Computed values

CuPt-ordered InGaSb2 (R3m), at 2 GPa / LDA / mean atomic volume 30.0 Å3/atom
LaMn2Li3 (P6/mmm, no. 191), uniaxial strain ε = -2.4% along [1-100] / PET-OMat-S (machine-learned potential) / mean atomic volume 19.8 Å3/atom
NaCo4Sb12 (Im-3, no. 204) / PET-OMat-S (machine-learned potential) / mean atomic volume 22.7 Å3/atom
rock-salt HfC (Fm-3m, no. 225), uniaxial strain ε = -1% along [001] / PBE / mean atomic volume 12.5 Å3/atom
Ag2GeO3 (Cmc21, no. 36) / PBE+D3(BJ) / mean atomic volume 14.4 Å3/atom
cubic GeTe / r²SCAN+rVV10 / mean atomic volume 26.4 Å3/atom; vs measured: volume = 27.27 Å³/atom (diffraction)
ordered Sn0.375Si0.625 (Pm, no. 6) / PET-OMat-S (machine-learned potential) / mean atomic volume 25.6 Å3/atom
Nb2TiVO8 (Cm, no. 8), uniaxial strain ε = -1.5% along [010] / MACE-MPA-0 (machine-learned potential) / mean atomic volume 13.4 Å3/atom
LiAlHf2O6 (P4/mmm, no. 123) / PBEsol / mean atomic volume 12.8 Å3/atom
W2Mo2Te5SSe2 (Cm), +2.4% biaxial strain in the (100) plane / rVV10 / mean atomic volume 25.1 Å3/atom
Pt6Ge2Si (P-6, no. 174) / PBEsol / mean atomic volume 15.0 Å3/atom
Ba2HgCuO4 (P4/mmm, no. 123), (100) plane strained biaxially by +2.4% / PBEsol / mean atomic volume 18.6 Å3/atom
Cd2MgSe3 (P3m1, no. 156) / PBEsol / mean atomic volume 27.5 Å3/atom
Fe3Ni5 (Pmm2, no. 25), (001) plane strained biaxially by -1% / PET-OMat-S (machine-learned potential) / mean atomic volume 11.0 Å3/atom
TiCo2Al (P4/mmm, no. 123), (110) plane strained biaxially by +2% / PBE / mean atomic volume 12.7 Å3/atom
ordered BeSe0.75S0.25 (P-43m, no. 215), (111) plane strained biaxially by -2% / PET-OMat-S (machine-learned potential) / mean atomic volume 16.1 Å3/atom